DFT results

At the GW (G₀W₀@HSE06) level, tetragonal lanthanum copper oxyselenide (P4/nmm) shows a calculated energy band gap of 2.74 eV. When it is measured, the band gap is 2.8 eV (powder, diffuse reflectance absorption edge). According to r2SCANh, orthorhombic BWO (Aea2) (-4.5% biaxial strain in the (001) plane) has a calculated energy band gap of 3.12 eV. According to GW (G₀W₀@PBEsol), orthorhombic RbHg$_2$AlTe$_4$ (I222) has a calculated energy band gap of 2.00 eV. At the HSE06 level, cubic Ni$_8$N (Fm$\bar{3}$m) shows a calculated energy band gap of 0.00 eV. According to evGW0@r2SCAN, triclinic Fe$_2$As$_2$N$_3$Br$_3$ (P1) has a calculated energy band gap of 1.20 eV. At the r²SCAN level, Ni3Sb2 (Ibam) (on the lattice of Pd3Sb2) shows a calculated energy band gap of 0.00 eV. At the MS-PBEl level, trigonal TiCo$_2$IrSi$_5$ (P3m1) (-1% biaxial strain in the (0001) plane) shows a calculated energy band gap of 0.00 eV. According to revPBE0, tetragonal Sr$_2$HfO$_4$ (I4/mmm) (at 15 GPa) has a calculated energy band gap of 6.15 eV. At the PBEsol level, rhombohedral CaYPTe (R3m) (on the lattice of CaLaPTe) shows a calculated energy band gap of 0.58 eV. At the HSE06 level, monoclinic germanium oxide (C2/m) shows a calculated energy band gap of 4.18 eV. Measurements on GeO2 (rutile, P42/mnm) find a band gap of 4.68 eV. At the SCAN level, huanzalaite (magnesium tungsten oxide) (-0.5% uniaxial strain along [010]) shows a calculated energy band gap of 3.74 eV. Experiment gives MgWO4 (P2/c) an optical gap of 4.17 eV (at an unstated temperature, by ultraviolet–visible spectroscopy, on a sample made by solid-state reaction). At the HSE06 level, tetragonal Sc$_2$Ru$_4$GaIn (P4/mmm) shows a calculated energy band gap of 0.00 eV. According to HSE06+D3, monoclinic Zr$_2$SOH$_2$Br$_2$ (Pm) (+1.2% shear strain between [100] and [010]) has a calculated energy band gap of 3.32 eV. At the GW (G₀W₀@PBE) level, α-trilithium nitride (+2.4% biaxial strain in the (0001) plane) shows a calculated energy band gap of 1.67 eV. When unstrained Li3N (P6/mmm) is measured, the band gap is 2.2 eV (300 K). At the revPBE0 level, monoclinic Hf$_3$Si$_3$N$_8$ (C2) shows a calculated energy band gap of 3.70 eV. At the HSE06 level, monoclinic MnV$_2$O$_2$F$_8$ (C2/m) (at 1 GPa) shows a calculated energy band gap of 2.22 eV. At the PBEsol+DMFT level, tetragonal Zr$_8$Rh (I4/mmm) (on the lattice of Nb8Rh) shows a calculated energy band gap of 0.00 eV. According to TASK, VWS₄ (Cm) has a calculated energy band gap of 0.00 eV. At the rev-vdW-DF2 level, trigonal TiZrPtS$_6$ (P3m1) (at 1 GPa) shows a calculated energy band gap of 0.00 eV. At the HSE06 level, orthorhombic cesium lead tribromide shows a calculated energy band gap of 3.75 eV. At the PBEsol level, trigonal SrCaAu$_2$Ga$_2$ (P$\bar{3}$m1) (-3% uniaxial strain along [0001]) shows a calculated energy band gap of 0.00 eV. According to r²SCAN, trüstedtite (trinickel tetraselenide) (+1.5% biaxial strain in the (001) plane, other dimensions held) has a calculated energy band gap of 0.00 eV. Experiment gives unstrained Ni3Se4 (C2/m) a band gap of 0 eV (metallic, no gap). At the PBE0 level, CsSiS3 (P-1) shows a calculated energy band gap of 4.07 eV. At the PBEsol+DMFT level, tetragonal TiMoN$_2$ (P4/mmm) shows a calculated energy band gap of 0.00 eV.